First-principles data

[r²SCAN] Pb₂Sn₂O₅Te (space group I422), P = 2 GPa: volume per atom = 16.2 Å³ per atom
[PBEsol] TiVSi4 (space group Amm2), -2.4% biaxial strain in the (010) plane: volume per atom = 12.9 Å³ per atom
[SevenNet-0 (machine-learned potential)] tetragonal Ruddlesden-Popper Sr₃Hf₂O₇: volume per atom = 15.0 Å³ per atom
[PBEsol] NiCo₂Se₄ (space group Fd-3m), (001) plane strained biaxially by -2%: volume per atom = 16.0 Å³ per atom
[r²SCAN] Ti (space group Im-3m): volume per atom = 17.2 Å³ per atom; vs measured: volume 17.68 Å³/atom (298 K, diffraction)
[PET-OMat-S (machine-learned potential)] Hf₂CrMoN₄ (space group P4mm) (remark: not the ground state): volume per atom = 10.7 Å³ per atom
[PBEsol+D3(BJ)] AgCd (space group Pm-3m): volume per atom = 17.4 Å³ per atom; vs measured: volume 18.46 Å³/atom (diffraction)
[rev-vdW-DF2] SnRuN₂ (space group R3m): volume per atom = 15.2 Å³ per atom
[r²SCAN] TiNiGe2 (space group Pmn21), -0.75% biaxial strain in the (001) plane: volume per atom = 14.6 Å³ per atom
[PBEsol] RbKZn₂F₆ (space group P4/mmm): volume per atom = 13.6 Å³ per atom
[PBE] MgZn₂O₃ (space group P3m1), P = 16 GPa: volume per atom = 11.1 Å³ per atom
[PBEsol] Ta₃As₅ (space group Pmmm): volume per atom = 16.9 Å³ per atom